Simulation summary

La2TiMnO6 (space group P4/mmm)
functional: DFT (PBE)
net spin moment: 0.3 μ_B/atom

Ca₂MoWO₈ (calcium molybdenum tungsten oxide) (space group I4̄)
functional: PET-MAD-S 1.6 (machine-learned potential)
C44: 35.02 GPa

Sr2TiNbO6 (space group P4/mmm)
functional: MACE-MPA-0 (machine-learned potential)
remark: without LO-TO splitting
highest-frequency Γ mode without LO–TO splitting: 562 cm⁻¹

intermetallic LiPt₇ (space group Fm3̄m)
functional: GFN1-xTB (tight binding)
V/N: 16 Å³/atom
measured: volume 14.41 Å³/atom (diffraction)

SiO2 (space group Fddd), +1% uniaxial strain along [100]
functional: PBE0
theoretical bandgap: 8.2 eV
measured: unstrained SiO2 (amorphous): band gap 8.9 eV (approximate)

Al2 As3 Ga4 P3 (space group P3m1), +1% strain along [112̄0], no Poisson relaxation
functional: r2SCAN meta-GGA
hole effective mass (harmonic mean over directions): 0.261 mₑ
strain energy E_s: 0.949 meV/atom
stress along the uniaxial loading direction (positive for tension): 1.507 GPa

WMo₃S₈ (tungsten molybdenum sulfide) (space group Pmm2)
functional: rev-vdW-DF2
remark: doubtful
effective mass of electrons: 0.72 mₑ

SrGa₂Se₄ (strontium gallium selenide) (space group Cccm), biaxial ε_∥ = +2.4%, (010) plane
functional: MACE-MPA-0 (machine-learned potential)
strain energy E_s: 7.621 meV/atom
average in-plane stress (tensile positive): 1.726 GPa